[MACE-MPA-0 (machine-learned potential)] Na2CdGeO4 in Pmm2: lowest zone-center optical phonon frequency (negative if imaginary) = -327.8 1/cm
[PBEsol] L21 YbAu₂In (remark: doubtful): volume = 19.9 Å³ per atom; vs experiment: volume 20.18 Å³/atom (diffraction)
[PBE] Ba1 Mg1 O6 Re1 Sr1 in F-43m, +1.5% [001] uniaxial strain: magnetic moment per atom = 0.10 μ_B/atom
[PBEsol] Ca1 Hf1 O6 Ru1 Sr1 in I-4: formation energy from the elements = -2.69 eV/atom